Simulation summary

| Crystal | Space group | System | lab value | Theory | Remark | Result |
|---|---|---|---|---|---|---|
| Sc2N | #141 | - | - | PBEsol | - | average DOS within approximately ±0.2 eV of the Fermi level 0.982 states/eV per atom; G_VRH 79.37 GPa; modulus of elasticity (Hill average) 194.8 GPa; elastic modulus C11 238.4 GPa; elastic modulus C12 66.12 GPa; elastic modulus C13 76.95 GPa |
| Au3Na2KSb2 | #166 | - | - | PET-OMAD-S (machine-learned potential) | - | volume 25.6 Å^3/atom |
| TlPbRbBr6 | #149 | under biaxial strain of +0.75% in the (11-20) plane | - | HSE06 | - | computed band gap 2.22 eV |
| HfNa2TeO6 | #148 | - | - | r2SCAN | - | wavenumber of the lowest-lying optical phonon at the Brillouin zone centre (negative if imaginary) 81.13 1/cm |
| GaAg2BSSe3 | #1 | - | - | r²SCAN+D3(BJ)-ATM | doubtful: it includes the strain energy of another functional's geometry | formation enthalpy -0.38 eV/atom |
| CaRu2GeAs | I4mm | -0.5% biaxial strain in the (100) plane | - | PET-OMat-S (machine-learned potential) | without LO-TO splitting | highest phonon wavenumber at q = 0 (without LO–TO splitting) 279 1/cm |
| ZnAg2SiO4 | #7 | - | - | PET-MAD-S 1.6 (machine-learned potential) | - | wavenumber of the lowest-lying optical phonon at the Brillouin zone centre (negative if imaginary) 43.22 1/cm |
| cobalt(III) fluoride (CoF3) | #167 | - | volume 12.09 Å³/atom (diffraction) | PBEsol | doubtful | volume 11.2 Å^3/atom |
| zinc aluminum selenide (ZnAl2Se4) | #121 | - | - | r2SCAN | - | wavenumber of the lowest-lying optical phonon at the Brillouin zone centre (negative if imaginary) 92.00 1/cm |
| Rb2FrI3 | #164 | - | - | HSE06 | - | computed band gap 4.65 eV |
| Sn4Cu2Ni | #12 | uniaxial strain ε = +1% along [001] | - | PBEsol | - | volume 18.6 Å^3/atom |
| rock-salt magnesium selenide | - | uniaxial strain ε = +1.2% along [001] | - | LDA | - | strain energy E_s 1.002 meV atom⁻¹; uniaxial stress (+ tensile, − compressive) 1.348 GPa |